With PET-OMat-S (machine-learned potential), we obtain for FeCuAl(1 0 0) [P4/nmm] (slab thickness = 5.8 Å) a γ_surf of 2.00 J/m². Calculations on SrRuO3 [R-3m] with DFT (PBEsol) yield a volume of 12.6 Å³ per atom. Experiment gives SrRuO3 (Pnma) a volume of 12.08 Å³/atom (diffraction). Calculations on a neutral uranium monovacancy in USeTe [Pnma] (24-site supercell) with DFT (PBEsol) yield an avg. 1NN radial relaxation around the defect (+ outward, − inward) of 0.007 angstrom and a maximum displacement of a host atom from its unrelaxed position of 0.177 angstrom. With r2SCAN+rVV10, we obtain for Zn2Cr3AlSe8 [R-3m] a highest spin moment of any atom of 3.030 Bohr magnetons. With HISS, we obtain for RbCrCl3 [P-1] (remark: not the ground state) a theoretical max. energy gap near EF of 4.253 eV, a theoretical electronic gap between occupied and empty levels of 4.253 eV and a highest spin moment of any atom of 3.624 Bohr magnetons. With DFT (r2SCAN), we obtain for indium incorporated on the iron sublattice in L12 Fe3Pt (1-in-24 replacement) (remark: doubtful: the cells may differ in a second way, such as a distortion that only some of them made, so their differences needn't come from the stated change) a substitutional energy of -0.02 eV. With hybrid DFT (HSE06), we obtain for Ca2Pt7GaSi3 [I-4m2] a density of states within about 0.4 eV of the Fermi energy of 0.212 states/eV per atom. With TASK, we obtain for tellurium incorporated on the calcium sublattice in alpha-CaF2 (1-in-8 replacement) a total spin magnetic moment of the cell of 2.005 Bohr magnetons and a highest spin moment of any atom of 1.148 Bohr magnetons. Calculations on the (11-20) surface of CaLaPTe [R3m] (19.5 Å film) with DFT-LDA yield a theoretical VBM–CBM gap of 0.56 eV. With DFT (PBEsol), we obtain for SrSnS2 [Pmn21] an a-axis length of 4.142 angstrom, a b-axis lattice constant of 11.78 angstrom, a c-axis lattice parameter of 4.173 angstrom, a ρ of 4.411 g/cm³, an avg. NN distance rNN of 2.858 angstrom and a minimum distance between any two atoms of 2.782 angstrom. With DFT (r2SCAN), we obtain for Sc4Pd2AuIn [R-3m] a density of states within about 0.4 eV of the Fermi energy of 0.696 states/eV per atom. With DFT (PBEsol), we obtain for the (100) surface of Mg2AgAlS4 [I-42m] (14.2 Å film) a VBM depth below vacuum of 6.30 eV. Calculations on WCr [Pm-3m] with DFT (PBEsol) yield a density of states within about 0.2 eV of the Fermi energy of 0.556 states/eV per atom and an avg. Fermi velocity vF of 4.741 10⁵ m/s. Calculations on CuF3 [Im-3] with BEEF-vdW yield a density of states within about 0.4 eV of the Fermi energy of 0.551 states/eV per atom. With rVV10, we obtain for Ca2MnBr6 [C2/m] a volume of 30.4 Å³ per atom. Calculations on La3ScZn4 [P4/mmm] with DFT (r2SCAN) yield an a-axis length of 3.583 angstrom, a c-axis lattice parameter of 15.08 angstrom, a ρ of 6.204 g/cm³, an avg. NN distance rNN of 3.081 angstrom and a minimum distance between any two atoms of 2.812 angstrom. With hybrid DFT (HSE06), we obtain for TiCu3(0001) [P63/mmc] (slab thickness = 8.3 Å) (remark: doubtful: it includes the strain energy of another functional's geometry) a γ_surf of 1.77 J/m². With r2SCAN+rVV10, we obtain for a sheet of VOBr2 [Immm] (1 layer) a VBM depth below vacuum of 6.74 eV. With DFT (r2SCAN), we obtain for Pd8Te7Cl [Cm] (small pair separation) (remark: doubtful) a pairwise interaction energy ΔE_int (positive = repulsive) of -0.115 eV. With r2SCAN+SOC, we obtain for cadmium incorporated on the copper sublattice in lisiguangite (CuPtBiS3) (25% Cd doping) a theoretical max. energy gap near EF of 0.393 eV and a theoretical electronic gap between occupied and empty levels of 0.000 eV. With hybrid DFT (HSE06), we obtain for the (10-10) surface of YbCdSn [P-62m] (6.5 Å film) a theoretical VBM–CBM gap of 0.00 eV. When bulk YbCdSn (P-62m) is measured, the band gap is 0 eV (a metal, no gap). Calculations on gold incorporated on the iridium sublattice in IrCoCu2Al6 [P3m1] (1-in-4 replacement) with DFT (PBEsol) yield a substitutional energy of 1.13 eV. Calculations on a (100) slab of Zr2PtSi2Ge (ca. 8 Å thick, in the ordered crystal's own setting, outermost Ge sites occupied by Ti) with hybrid DFT (HSE06) yield a highest spin moment of any atom of 1.164 Bohr magnetons. With EAM (force field), we obtain for Ti5Al3 [Fmmm] a volume of 17.6 Å³ per atom. Calculations on AgPdAuSn4 [P2/m] with DFT-LDA (remark: doubtful: it includes the strain energy of another functional's geometry) yield a ΔEf of -0.24 eV atom⁻¹. Calculations on a neutral F interstitial in ScIn2Ga2N5 [R3m] (30-atom cell) with DFT-LDA yield a theoretical max. energy gap near EF of 0.964 eV and a theoretical electronic gap between occupied and empty levels of 0.000 eV. With DFT (r2SCAN), we obtain for MnNi3 [I4/mmm] (remark: not the ground state) a magnetic moment of 1.36 μB per atom. Experiment gives Ni0.75Mn0.25 (Pm-3m) a saturation moment per atom of 1.02 μB (atomically ordered). Calculations on HfTi2SiO8 [Imm2] with DFT (r2SCAN) yield a mh* (harmonic average over directions) of 1.879 m_e. With DFT (r2SCAN), we obtain for In3Ga2PSb4 [Imm2] a volume of 30.6 Å³ per atom. With DFT (r2SCAN), we obtain for phosphorus incorporated on the carbon sublattice in Hf2CSb [R-3m] (1-in-7 replacement) a substitutional energy of -0.12 eV. With HISS, we obtain for nitrogen incorporated on the selenium sublattice in a sheet of SbSeCl (1-in-10 replacement) (remark: doubtful) a VBM depth below vacuum of 6.72 eV. With PBEsol+DMFT, we obtain for a neutral F vacancy in BiCrF6 [R-3] (32-atom cell) a long-time d-shell moment in the paramagnet (maximum over sites) of 3.898 Bohr magnetons and a largest equal-time local magnetic moment of any d shell of 3.936 Bohr magnetons.